## Cr-Ni compound CrNi₇ (Fm3̄m, No. 225)
r2SCAN results
plasma frequency: 4.88 eV
rms Fermi velocity: 2.78 ×10⁵ m/s
resistivity times mean free path: 6.27 ×10⁻¹⁶ Ω m²
spin polarisation of current: -2 %

## Y-W-Fe compound YWFe₁₁ (Imm2, No. 44)
r2SCAN results
mean Bader charge (Y): 1.67 e
mean Bader charge (W): 0.16 e
mean Bader charge (Fe): -0.17 e

## Cs2CrVBr6 (C2/m)
r2SCAN+U+rVV10 results
volume: 31.2 Å³/atom

## hafnium titanium phosphide HfTiP₂ (P6₃mc, No. 186)
r2SCAN results
interband ε2 (0.5 eV): 50
interband ε2 (0.75 eV): 44
interband ε2 (1 eV): 37
interband ε2 (1.25 eV): 27
interband ε2 (1.5 eV): 26
interband ε2 (2 eV): 17

## K2Cu2PuTe4 (C2/m)
r2SCAN+rVV10 results
largest spin moment within a sphere: 4.73 μB

## La-Ru-Au compound La₅Ru₂Au₂ (Cmce, No. 64)
r2SCAN results
states at the Fermi level per eV per atom of its element (La 5d): 0.58
states at the Fermi level per eV per atom of its element (La 4f): 0.061
states at the Fermi level per eV per atom of its element (Ru 4d): 0.21
states at the Fermi level per eV per atom of its element (Au 5d): 0.038

## Pt-Cu-Ga compound Pt₆Cu₅Ga (Immm, No. 71)
r2SCAN results
reflectance (450 nm): 54 %
reflectance (550 nm): 55 %
reflectance (633 nm): 58 %
reflectance (650 nm): 60 %

## Pd7InP2 (I4/mmm)
r2SCAN results
bulk modulus: 168 GPa

## CuCoCrO4 (P4122)
r2SCAN+U results
volume: 10.2 Å³/atom

## SrGe(BO₃)₂ (R3̄, No. 148)
r2SCAN results
bulk modulus: 132 GPa

## BaPoO₃ (P2₁/m, No. 11)
r2SCAN shifted to the HSE06 gap results
refractive index at long wavelengths: 2.13
electronic permittivity: 4.52
refractive index at 589 nm: 2.25
birefringence at long wavelengths: 0.343
birefringence at 589 nm: 0.449
onset of direct absorption at 1 per μm: 2.38 eV

## MnTi₂GeO₆ (R3, No. 146)
r2SCAN+U shifted to the HSE06 gap results
calculated onset above band gap: 0.29 eV
onset of direct absorption at 10 per μm: 2.73 eV
direct absorption at 589 nm: 0.00 per μm
efficiency of an ideal solar cell 0.5 μm thick by direct absorption: 9.8 %

## USbS4 (C2/m)
r2SCAN+rVV10 results
mean Bader basin volume (U): 18.7 Å³
mean Bader basin volume (Sb): 20.3 Å³
mean Bader basin volume (S): 29.4 Å³

## La-Pt compound La₇Pt₃ (P6₃mc, No. 186)
r2SCAN results
mean Bader basin volume (La): 29.3 Å³
mean Bader basin volume (Pt): 33.9 Å³

## iron protactinium osmium oxide FePaOsO₆ (C2/c, No. 15)
r2SCAN+U results
hole mass (at 18° from [101]): 2.8 m_e
hole mass (at 8° from [10−1]): 10 m_e
hole mass (along b): 24 m_e

## Sr-Ca-Pt compound Sr₃Ca₂Pt₂ (C2/c, No. 15)
r2SCAN results
mean Bader basin volume (Sr): 25.3 Å³
mean Bader basin volume (Ca): 22.6 Å³
mean Bader basin volume (Pt): 55.1 Å³

## Ca2Au3Ga4Al (P-4m2)
r2SCAN results
elastic constant (C11): 107 GPa
elastic constant (C12): 54.9 GPa
elastic constant (C13): 75.8 GPa
elastic constant (C33): 132 GPa
elastic constant (C44): 28.4 GPa
elastic constant (C66): 28.2 GPa

## La3Rh7Cu2 (R-3m)
r2SCAN results
resistivity times mean free path along worst axis: 41.2 ×10⁻¹⁶ Ω m²

## Nb3Pt4Al2 (C2/m)
r2SCAN results
plasma frequency: 4.25 eV
rms Fermi velocity: 5.60 ×10⁵ m/s
resistivity times mean free path: 16.3 ×10⁻¹⁶ Ω m²
lowest plasma frequency: 2.61 eV
highest plasma frequency: 6.34 eV
resistivity times mean free path along best axis: 8.06 ×10⁻¹⁶ Ω m²

## chromium zinc nitride Cr₂ZnN (R3m, No. 160)
r2SCAN results
quadrupole coupling size (N): 0.291 MHz
highest NQR line (N): 0.269 MHz

## Ca₅TiSn₄(BO₃)₁₀ (P1̄, No. 2)
r2SCAN results
elastic constant (C45): -4.1 GPa
elastic constant (C46): -8.2 GPa
elastic constant (C56): 7.0 GPa

## Ti-Ta-Sn compound Ti₃Ta₃Sn₂ (R32, No. 155)
r2SCAN results
energy of formation: -0.19 eV/atom

## Cs₂GaBSe₄ (C2, No. 5)
r2SCAN+rVV10 shifted to the HSE06 gap results
refractive index at long wavelengths: 2.10
electronic permittivity: 4.43
refractive index at 589 nm: 2.19
birefringence at long wavelengths: 0.200
birefringence at 589 nm: 0.229
Abbe number: 18

## La-Ag-In compound La₂AgIn (P4/mmm, No. 123)
r2SCAN results
states at the Fermi level: 0.82 per eV per atom

## SrCd2Ge2 (I4/mmm)
r2SCAN results
colour CIELAB (L*): 77
colour CIELAB (a*): -1
colour CIELAB (b*): -1
colour CIELAB (C*): 1

## yttrium aluminum germanide Y₃Al₄Ge₂ (P6̄2m, No. 189)
r2SCAN results
shear modulus: 49.7 GPa
Young's modulus: 124 GPa
Poisson ratio: 0.25
density: 4.73 g/cm³
hydrostatic bulk modulus: 83.8 GPa
universal anisotropy index: 0.31

## CuSO₄ (P2₁/m, No. 11)
r2SCAN+U+rVV10 results
largest spin moment within a sphere: 0.69 μB
best other order less best altermagnet: -0.6 meV per magnetic atom
experiment: CuSO4 (Pnma): ordered moment 1 μB (powder, for Cu, neutron diffraction)

## yttrium oxide YO (Pmmn, No. 59)
r2SCAN results
mean electron mass: 3.20 m_e

## bismuth chromium oxide BiCrO₃ (R3̄c, No. 167)
r2SCAN+U results
mean electron mass: 0.45 m_e

## ScNiAl4 (Cmcm)
r2SCAN results
absorption of a small sphere in water (400 to 700 nm): 11 μm²/μm³
absorption of a small sphere in water (700 to 1350 nm): 4.2 μm²/μm³

## Ba2CrSe4 (Pnma)
HSE06 results
calculated band gap: 1.07 eV

## calcium vanadium oxide CaV₅O₇ (P2₁/c, No. 14)
r2SCAN+U results
electron density of states mass: 11 m_e
effective density of conduction states at 300 K: 8.6e+20 per cm³
distance to the next conduction band of its spin: 0.00 eV
hole mass: 4.5 m_e
hole density of states mass: 12 m_e
effective density of valence states at 300 K: 1.1e+21 per cm³